WZ aluminum arsenide, applied [0001]–[11-20] shear of +3%; DFT-PBE; calculated smallest direct gap 1.731 eV [measured: unstrained AlAs (F-43m): smallest direct gap 2.9 eV (300 K)]
BYNO (Ba2YNbO6) (space group Fm-3m); HSEsol; calculated smallest direct gap 4.341 eV [measured: band gap 3.8 eV (powder, diffuse reflectance)]
CdTeMoO6, 2D slab, ε_yy = +3%, other strain components zero, y in-plane and ⊥ shortest lattice vector; PBE0@PBE; calculated smallest direct gap 5.603 eV
scandia (Sc2O3) (space group R-3c), external pressure of 4 GPa; DFT (r2SCAN); calculated smallest direct gap 5.071 eV [measured: Sc2O3 (Ia-3) at ambient pressure: band gap 5.7 eV]
MoSe2, sheet; hybrid DFT (HSE06); calculated smallest direct gap 1.897 eV
LiCH3S3 (space group Pna21); HSE06@PBE; calculated smallest direct gap 3.679 eV
ZrSiC2 (space group P3m1); HSE06@PBE (remark: doubtful: the step to a band edge, which was taken from another method's bands, may not hold here); calculated smallest direct gap 0.920 eV
Hf3ZrO8 (space group C2/m), -3% biaxial strain in the (001) plane; DFT-PBE; calculated smallest direct gap 4.000 eV
BiSb3Te6, 2D slab; DFT (r2SCAN); calculated smallest direct gap 1.053 eV
GeSi3O8 (space group R3m); DFT (r2SCAN); calculated smallest direct gap 5.424 eV
GeBiSb3Se7 (space group P3m1); HSE06@PBE (remark: doubtful: the step to a band edge, which was taken from another method's bands, may not hold here); calculated smallest direct gap 0.220 eV
MgHgH3F (space group Amm2); HSEsol; calculated smallest direct gap 1.465 eV